[PBEsol] monoclinic Nb₁₀SnPb [C2/m, no. 12], -0.75% uniaxial strain along [100]: atomic volume = 18.1 Å³ per atom
[HSE06] orthorhombic InGa₃As₄ [Pmm2, no. 25]: atomic volume = 24.2 Å³ per atom
[r2SCAN+SOC] trigonal CuAl₅ [P3̄m1, no. 164]: atomic volume = 15.1 Å³ per atom
[HISS+SOC] orthorhombic Pt₅Ag [Cmmm, no. 65]: atomic volume = 15.3 Å³ per atom
[HSEsol] tetragonal CdSnS₂ [P4/mmm, no. 123]: atomic volume = 21.5 Å³ per atom
[CHGNet 0.3.0+D3(BJ) (machine-learned potential)] 3R-MoS2 [R3m], -1.6% biaxial strain in the (0001) plane: atomic volume = 17.1 Å³ per atom; vs experiment: unstrained MoS2 (R3m): volume 17.61 Å³/atom (diffraction)
[PBEsol] rhombohedral In₄BAs₅ [R3m, no. 160]: atomic volume = 25.3 Å³ per atom
[SevenNet-0 (machine-learned potential)] trigonal CuAu₂PdIn [P3m1, no. 156]: atomic volume = 18.6 Å³ per atom
[PBEsol] Cs2SrPb2Se4 [C2/m]: atomic volume = 35.3 Å³ per atom
[PBEsol] Pd2Co5NiGe4 [Fmm2]: atomic volume = 12.6 Å³ per atom
[SevenNet-l3i5 (machine-learned potential)] MnCo5Pt2 [I4/mmm]: atomic volume = 12.4 Å³ per atom
[LDA] trigonal SrCa₂As₂ [P3̄m1, no. 164]: atomic volume = 28.7 Å³ per atom
[rVV10] rhombohedral MgCdO₂ [R3m, no. 160], +2.4% biaxial strain in the (0001) plane: atomic volume = 15.0 Å³ per atom
[PET-MAD-S 1.6 (machine-learned potential)] rhombohedral ZnSiN₂ (zinc silicon nitride) [R3m, no. 160]: atomic volume = 10.4 Å³ per atom
[PET-OMAD-S+D3(BJ) (machine-learned potential)] orthorhombic CS₂ (carbon disulfide) [Cmce, no. 64], at 1.5 GPa (remark: doubtful: it relaxed to a cell whose proportions differ from the given one's by over 8%): atomic volume = 20.2 Å³ per atom
[HSE06] cubic Li₂AgSn [F4̄3m, no. 216]: atomic volume = 17.6 Å³ per atom; vs experiment: volume 17.58 Å³/atom (diffraction)
[r2SCAN+SOC] monoclinic Cd₂Sn₂As₂BiSb [C2, no. 5]: atomic volume = 32.2 Å³ per atom
[vdW-DF-cx] cubic NaLi₂Sb [Fm3̄m, no. 225]: atomic volume = 20.2 Å³ per atom
[r2SCAN+D3(BJ)] wurtzite boron phosphide: atomic volume = 11.5 Å³ per atom; vs experiment: BP (F-43m): volume 11.68 Å³/atom (diffraction)
[r2SCAN+SOC] monoclinic RuGe₂ [C2/m, no. 12], at 15 GPa: atomic volume = 14.4 Å³ per atom
[LDA] orthorhombic SrCO₃ (strontium carbonate) [Ama2, no. 40]: atomic volume = 12.9 Å³ per atom; vs experiment: SrCO3 (Pnma): volume 12.84 Å³/atom (diffraction)
[PET-MAD-S 1.6 (machine-learned potential)] monoclinic GaNbO₄ (gallium niobate) [C2/m, no. 12]: atomic volume = 12.5 Å³ per atom; vs experiment: GaNbO4 (C2): volume 12.59 Å³/atom (diffraction)
[PET-MAD-S 1.6 (machine-learned potential)] tetragonal Ge₄S₃Se [I4/mmm, no. 139]: atomic volume = 20.6 Å³ per atom
[r2SCAN] rhombohedral CrCu₃Te₃Se [R3m, no. 160]: atomic volume = 25.0 Å³ per atom
[r2SCAN+rVV10] tetragonal RhNi [P4/mmm, no. 123]: atomic volume = 12.1 Å³ per atom
[r2SCAN] KRb3Zn2Se4 [Cm]: atomic volume = 31.7 Å³ per atom
[HSE03] monoclinic PdPt₃Te₄ [C2/m, no. 12]: atomic volume = 21.6 Å³ per atom
[r2SCAN] orthorhombic Rh₂CdCu₃ [Cmmm, no. 65]: atomic volume = 13.5 Å³ per atom
[r2SCAN+rVV10] tetragonal ScZrRu₂ [I4/mmm, no. 139]: atomic volume = 16.6 Å³ per atom
[r2SCAN] orthorhombic Cr₂Fe₃CoGa₂C₂ [Fmmm, no. 69]: atomic volume = 11.3 Å³ per atom
[r2SCAN] triclinic AlPTe₃Se [P1, no. 1]: atomic volume = 32.4 Å³ per atom
[PET-MAD-S 1.6 (machine-learned potential)] RhCu5 [P4/mmm]: atomic volume = 11.9 Å³ per atom